TlZn(SO4)Cl (P21/c): theory against experiment

Volume: calculated: r²SCAN 17.52 Å³/atom | lab: 17.54 Å³/atom (diffraction)